DFT results

Mg2GeZn2O5 (#160), lattice parameters set to Mg2CdZn2O5 values by r2SCAN (remark: without LO-TO splitting) => ω_max(Γ) 602 cm^-1
Mg3RhGa2 (#71), +2% uniaxial strain parallel to [100] by HSEsol (remark: doubtful: it relaxed to a cell whose proportions differ from the given one's by over 8%; without LO-TO splitting) => ω_max(Γ) 298 cm^-1
Mg2SnSiN4 (#121), under an applied pressure of 2 GPa by PBEsol (remark: without LO-TO splitting) => ω_max(Γ) 785 cm^-1
InAl3P4 (#38) by r2SCAN (remark: without LO-TO splitting) => ω_max(Γ) 435 cm^-1
AgNi2AlO4 (I-42m), +1.2% biaxial strain in the (110) plane by r2SCAN (remark: doubtful: the cells may differ in a second way, such as a distortion that only some of them made, so their differences needn't come from the stated change; without LO-TO splitting) => ω_max(Γ) 737 cm^-1
TaRuFe4 (#216) by r2SCAN (remark: doubtful; without LO-TO splitting) => ω_max(Γ) 443 cm^-1
Co4ZrTaSi4 (Cmmm) by r2SCAN (remark: without LO-TO splitting) => ω_max(Γ) 549 cm^-1
VPtGe (P21/m) by PBEsol (remark: without LO-TO splitting) => ω_max(Γ) 316 cm^-1
Cd3Mg2SeTe4 (#119), under an applied pressure of 2 GPa by r2SCAN (remark: without LO-TO splitting) => ω_max(Γ) 282 cm^-1
BaCaAu2Ag2 (#164), under an applied pressure of 8 GPa by r2SCAN (remark: without LO-TO splitting) => ω_max(Γ) 206 cm^-1
BaSrBeAs2 (#36) by PET-OMAD-S (machine-learned potential) (remark: without LO-TO splitting) => ω_max(Γ) 508 cm^-1
HfTi2Ga (P4/mmm) by PBEsol (remark: without LO-TO splitting) => ω_max(Γ) 252 cm^-1
WRuCo2 (#119) by PET-OMat-S (machine-learned potential) (remark: without LO-TO splitting) => ω_max(Γ) 216 cm^-1
CrPt5 (#123) by PBEsol (remark: without LO-TO splitting) => ω_max(Γ) 274 cm^-1
RbY2TlSe4 (#187) by PBEsol (remark: without LO-TO splitting) => ω_max(Γ) 226 cm^-1
HfAuIn (#216) by WC (remark: without LO-TO splitting) => ω_max(Γ) 163 cm^-1
Zn3STe2 (#186) by PBEsol (remark: without LO-TO splitting) => ω_max(Γ) 320 cm^-1
Ir2Cu2Ni (#12) by HSE06 (remark: without LO-TO splitting) => ω_max(Γ) 244 cm^-1
GaAl3As2PSb (#6), -1% biaxial strain parallel to (001) by HSE06 (remark: without LO-TO splitting) => ω_max(Γ) 417 cm^-1
InAl2NP2 (#119), shear strain of +1.5% between the [100] and [001] directions by PBEsol (remark: without LO-TO splitting) => ω_max(Γ) 484 cm^-1
Be2HgZnS4 (#8) by r2SCAN (remark: without LO-TO splitting) => ω_max(Γ) 579 cm^-1
TaSi (Cmcm) by PBEsol (remark: without LO-TO splitting) => ω_max(Γ) 464 cm^-1
Pb2SnSTe2 (#156) by PBEsol (remark: without LO-TO splitting) => ω_max(Γ) 176 cm^-1
Ba2Nb2O7 (#12) by r2SCAN+D3(BJ) (remark: without LO-TO splitting) => ω_max(Γ) 893 cm^-1
InGa3P2Sb2 (#115) by PET-OMAD-S (machine-learned potential) (remark: without LO-TO splitting) => ω_max(Γ) 318 cm^-1
chalcopyrite zinc germanium diarsenide by PBEsol (remark: without LO-TO splitting) => ω_max(Γ) 268 cm^-1; vs lab value: highest zone-centre phonon = 276 cm⁻¹ (room-temperature micro-Raman)
GaSnSe3 (#162), +0.75% biaxial strain parallel to (0001) by r2SCAN+D3(BJ) (remark: without LO-TO splitting) => ω_max(Γ) 236 cm^-1
Pt4AlGa3Ge4 (#215), -1% uniaxial strain parallel to [001] by r2SCAN (remark: without LO-TO splitting) => ω_max(Γ) 279 cm^-1
Sr3Al2O6 (tristrontium aluminate) (#139) by r2SCAN (remark: without LO-TO splitting) => ω_max(Γ) 739 cm^-1
GaBNP (#156), -2.4% biaxial strain parallel to (0001) by PBEsol (remark: without LO-TO splitting) => ω_max(Γ) 911 cm^-1
Ti6ZnSi (#200) by HSEsol (remark: without LO-TO splitting) => ω_max(Γ) 376 cm^-1
ZrFeRhGa (#216), +1.5% biaxial strain parallel to (001) by MACE-MPA-0 (machine-learned potential) (remark: without LO-TO splitting) => ω_max(Γ) 198 cm^-1